{"compound": "CuO", "space_group": "P4₂/mmc, #131", "method": "LDA", "remark": "without LO-TO splitting", "ω_max(Γ) [cm-1]": 577, "observed": "CuO (monoclinic (tenorite), C2/c): highest zone-centre phonon 625 cm⁻¹ (powder, 300 K, Raman spectroscopy)"}
{"compound": "TaS₂", "system": "two-dimensional crystal, strained +2.4% along both in-plane axes", "method": "PBEsol", "mean nearest-neighbor separation [Å]": 2.480, "z_max − z_min of the atomic positions [Å]": 3.067, "shortest bond length from S to its first coordination sphere [Å]": 2.480, "maximum first-shell bond length around sulfur [Å]": 2.480}
{"compound": "ordered PdGe₀.₅Si₀.₅", "space_group": "Pmn2₁, #31", "system": "biaxially strained by +1.5% in the (001) plane, cell otherwise fixed", "method": "rSCAN", "D(E) averaged from about 0.2 eV below to about 0.2 eV above EF [states/eV per atom]": 0.238}
{"compound": "Ti₂ScKO₆", "space_group": "I-42m, #121", "method": "PBE", "remark": "without LO-TO splitting", "ω_max(Γ) [cm-1]": 761}
{"compound": "AlYO₃", "space_group": "R-3c, #167", "system": "ε_biax = +1% in the (0001) plane", "method": "PBE0@PBE", "calculated Eg^dir [eV]": 7.697}
{"compound": "ordered FeS₀.₅Se₀.₅", "space_group": "P4/nmm, #129", "method": "PW91", "remark": "doubtful", "calculated electronic band gap [eV]": 0.00}
{"compound": "BN", "space_group": "P-6m2, #187", "system": "ε_biax = +1% in the (0001) plane", "method": "optB88-vdW", "volume per atom [Å³ per atom]": 9.0, "observed": "unstrained BN (F-43m): volume 5.91 Å³/atom (diffraction)"}
{"compound": "VTiO₄", "space_group": "P-42₁m, #113", "method": "PBEsol", "volume per atom [Å³ per atom]": 10.0}
{"compound": "Al₁₂W₂NbTa", "space_group": "Pmmm, #47", "method": "PET-OMat-S (machine-learned potential)", "remark": "without LO-TO splitting", "ω_max(Γ) [cm-1]": 369}
{"compound": "ZnGeN₂", "space_group": "P2₁/c, #14", "method": "PBEsol", "volume per atom [Å³ per atom]": 11.9, "observed": "ZnGeN2 (Pna21): volume 11.40 Å³/atom (diffraction)"}
{"compound": "PbCu₆Sb", "space_group": "P4/mmm, #123", "method": "PBEsol", "remark": "doubtful: it includes the strain energy of another functional's geometry", "E_form [eV per atom]": 0.17}
{"compound": "Hg2MgZn3Se6", "space_group": "Cm", "method": "PBEsol", "E_form [eV per atom]": -0.59}